Simulation summary

CoCu3 (space group Cmmm), +1.5% biaxial strain in the (001) plane by PET-OMat-S (machine-learned potential) -> E_strain 4.511 meV atom⁻¹, average in-plane stress (σ_xx + σ_yy)/2 (tensile > 0) 4.096 GPa
c-BP by CHGNet 0.3.0 (machine-learned potential) -> mean atomic volume 11.7 Å3/atom; vs observed: volume = 11.68 Å³/atom (diffraction)
CoCu (space group Pmm2), -0.75% biaxial strain in the (001) plane by PBEsol -> N(E) within ~0.2 eV of E_F 1.071 states/eV per atom, spin polarization around the Fermi energy -68.67 %, maximum local spin moment 1.575 μ_B, E_strain 1.611 meV atom⁻¹, average in-plane stress (σ_xx + σ_yy)/2 (tensile > 0) -2.683 GPa
ordered In₀.₂₅Ga₀.₇₅As (space group Cm, no. 8), (100)-plane biaxial strain: +1.6% by PET-OMat-S+D3(BJ) (machine-learned potential) -> E_strain 5.216 meV atom⁻¹, average in-plane stress (σ_xx + σ_yy)/2 (tensile > 0) 2.100 GPa
A-type Lu2O3 (space group P-3m1) by HSE06@PBE -> calculated minimum direct energy gap 5.766 eV; vs observed: Lu2O3 (Ia-3): band gap = 5.5 eV
MgCl2 (space group P42/mnm), +1% biaxial strain in the (001) plane by PBE -> lattice strain perpendicular to the (001) planes -0.720 %
HfNiSi₂ (space group Pmn2₁, no. 31), (001)-plane biaxial strain: +0.75% by r2SCAN -> N(E) within ~0.2 eV of E_F 0.272 states/eV per atom
Ba₂TiMoO₆ (space group P4/mmm, no. 123), uniaxially strained by -2.4% along [110] by PBEsol -> N(E) within ~0.2 eV of E_F 0.240 states/eV per atom, E_strain 6.854 meV atom⁻¹, uniaxial stress (tension positive) -6.995 GPa
sphalerite (ZnS) by WC (remark: without LO-TO splitting) -> top zone-centre optical mode 287 cm-1; vs observed: highest zone-centre phonon = 277.5 cm⁻¹ (16 K, Raman scattering)
CaSn2Pb (space group P4/mmm), on the lattice of LaSn2Pb by LDA (remark: doubtful) -> N(E) within ~0.2 eV of E_F 0.369 states/eV per atom, average band velocity magnitude at E_F 5.387 10⁵ m/s
Ga₆P₄SbAs (space group Pm, no. 6) by PBEsol -> hole effective mass (harmonic mean over directions) 0.153 m₀
ordered Ge₀.₇₅Si₀.₂₅O₂ (space group Cmmm, no. 65) by r2SCAN -> E − E(Immm ordering) -2.914 meV atom⁻¹
CaMg₉Co₂ (space group P6/mmm, no. 191) by PET-OMat-S (machine-learned potential) -> mean atomic volume 22.5 Å3/atom
ordered SnS₀.₁₂₅Se₀.₈₇₅ (space group Cm, no. 8) by rev-vdW-DF2 -> calculated minimum direct energy gap 0.824 eV
WNi (space group P4/mmm, no. 123), (001)-plane biaxial strain: -1.6% by CHGNet 0.3.0 (machine-learned potential) -> softest optical mode frequency at q = 0 (negative if unstable) 109.0 cm-1
Nb₂WMoS₈ (space group Pmm2, no. 25) by r2SCAN (remark: doubtful: it includes the strain energy of another functional's geometry) -> E_form -1.07 eV/atom
MnAgP (space group P-62m) by PBE (remark: not the ground state) -> mean atomic volume 16.4 Å3/atom
SiSe₂ (space group Ibam, no. 72), uniaxially strained by -3.6% along [001] by PBE+D3 -> calculated minimum direct energy gap 1.885 eV
NaCsGeCl₆ (space group F4̄3m, no. 216) by PBEsol (remark: doubtful) -> hole effective mass (harmonic mean over directions) 1.898 m₀
Pb₄C₃Ge (space group P3m1, no. 156) by vdW-DF-cx -> E_form 1.30 eV/atom
ordered AlP₀.₅As₀.₅ (space group R3m, no. 160), (0001)-plane biaxial strain: +1.5% by GW (G0W0 from PBE) -> calculated minimum direct energy gap 2.812 eV
AlB2-type NbB₂ by r2SCAN -> N(E) within ~0.2 eV of E_F 0.327 states/eV per atom, average band velocity magnitude at E_F 8.533 10⁵ m/s
LiAgGa₂S₄ (space group I4̄2m, no. 121), (001)-plane biaxial strain: +1.2% by PBEsol+D3 (remark: doubtful: the differences between the cells may be largely numerical noise or rounding) -> electron band mass 0.23 m₀
Zr5Al2C3 (space group R-3m) by PBEsol -> bulk modulus K 143 GPa
CuZnAlSb₂ (space group Pmmm, no. 47) by PBE+D3(BJ) -> softest optical mode frequency at q = 0 (negative if unstable) -108.2 cm-1
FePtNi (space group I4mm) by PET-OMat-S (machine-learned potential) (remark: without LO-TO splitting) -> top zone-centre optical mode 236 cm-1
RuNbO4 (space group Cmmm) by PBEsol -> N(E) within ~0.2 eV of E_F 0.600 states/eV per atom, spin polarization around the Fermi energy -42.36 %, maximum local spin moment 0.575 μ_B
Sr₂HfZrO₆ (space group Amm2, no. 38) by PBE (remark: doubtful) -> hole effective mass (harmonic mean over directions) 1.344 m₀
GeTeO₄ (space group Cmmm, no. 65), in the unit cell of SnTeO₄ by PBE0@PBE -> calculated bandgap energy 1.70 eV
Sr2HfTiO6 (space group P4mm), +3% biaxial strain in the (001) plane by PBEsol -> mean atomic volume 13.5 Å3/atom
PtAl₃ (space group P4/mmm, no. 123) by LDA -> N(E) within ~0.2 eV of E_F 0.329 states/eV per atom, average band velocity magnitude at E_F 8.465 10⁵ m/s
Sb₂SSeTe (space group R3m, no. 160), (0001)-plane biaxial strain: +0.75% by PBE+D3(BJ) -> lattice strain perpendicular to the (0001) planes -0.809 %